C4H20N4O6P2Zn (P21/c): calculated and measured properties

### Volume
| source | value | notes |
|---|---|---|
| r²SCAN+rVV10 | 7.96 Å³/atom | calculated |
| measured | 8.36 Å³/atom | 293 K, diffraction |